Computed values

rigid-ion Morse (force field) predicts that thortveitite-type scandium pyrogermanate has a volume of 12.6 Å³/atom. r²SCAN+D3(BJ) predicts that SrMgSe2 (space group P4/mmm) has a volume of 25.9 Å³/atom. PET-OMat-S (machine-learned potential) gives Zr₄Nb₂C₃N₃ (space group Pm) a volume of 12.1 Å³/atom. Stillinger-Weber (force field) predicts that ordered Cd₀.₇₅Zn₀.₂₅S₀.₅Te₀.₅ (space group Cmm2) has a volume of 27.7 Å³/atom. PET-OMat-S (machine-learned potential) gives FeNiTlS₂ (space group I-4m2) (remark: not the ground state) a volume of 18.6 Å³/atom. MACE-MPA-0 (machine-learned potential) predicts that PdZnAl (space group F-43m) has a volume of 17.5 Å³/atom. MACE-MPA-0 (machine-learned potential) gives TaTi3O8 (space group Pmmm) a volume of 11.1 Å³/atom. MACE-MPA-0 (machine-learned potential) predicts that Tl₉Sb₂AsS₉ (space group P3m1) has a volume of 30.0 Å³/atom. EAM (force field) predicts that WPb₂ (space group P6₂22) (remark: doubtful: it relaxed to a cell whose proportions differ from the given one's by over 8%) has a volume of 25.9 Å³/atom. GGA-PBE gives ScIn₂GaO₆ (space group P-6m2) a volume of 12.6 Å³/atom. PET-OMat-S (machine-learned potential) gives Ta₃Hf₃Ti₂Si₈ (space group Pmm2) a volume of 16.4 Å³/atom. SevenNet-0 (machine-learned potential) predicts that orthorhombic LaScO3 (space group Pnma) has a volume of 13.6 Å³/atom. As measured, it has a volume of 13.31 Å³/atom (diffraction). CHGNet 0.3.0 (machine-learned potential) gives α-iron a volume of 11.5 Å³/atom. Measurements on it find a volume of 11.64 Å³/atom (10 K, diffraction). GGA-PBEsol predicts that ordered Sn₀.₅Ge₀.₅ (space group Iba2) has a volume of 25.8 Å³/atom. r²SCAN gives LaAc (space group P4/mmm) a volume of 41.4 Å³/atom. GFN1-xTB (tight binding) gives Sn4Si7Ge (space group Cm) a volume of 25.3 Å³/atom.